Calculated properties

Q: What does r²SCAN+rVV10 give for spinel zinc gallium oxide [Fd-3m]?
A: The compression modulus is 202 GPa.
When it is measured, the bulk modulus is 233 GPa (spinel).

Task: estimate the r²SCAN+rVV10 result for YGaTe3 [Cmc21].
Answer: compression modulus 26 GPa

Q: What does PBEsol give for YCo2GaC [Cmcm]?
A: The compression modulus is 159 GPa.

Q: What does r2SCAN give for cubic zirconium monoarsenide [Fm-3m]?
A: The compression modulus is 126 GPa.

Q: What does r²SCAN+U give for scheelite-type yttrium chromate(V)?
A: The compression modulus is 156 GPa.
In experiments on it, the bulk modulus is 151 GPa (powder, XRD in diamond-anvil cell).

Q: What does r²SCAN+rVV10 give for AgBiSCl2 [Cmcm]?
A: The compression modulus is 48 GPa.

Q: What does PBEsol give for Heusler Co2FeGe?
A: The compression modulus is 208 GPa.

Q: What does r²SCAN+rVV10 give for vacancy-ordered double perovskite Cs2TeBr6 [Fm-3m]?
A: The compression modulus is 15 GPa.
Experiment gives it a bulk modulus of 14 GPa (powder, synchrotron X-ray diffraction to 10.3 GPa in neon).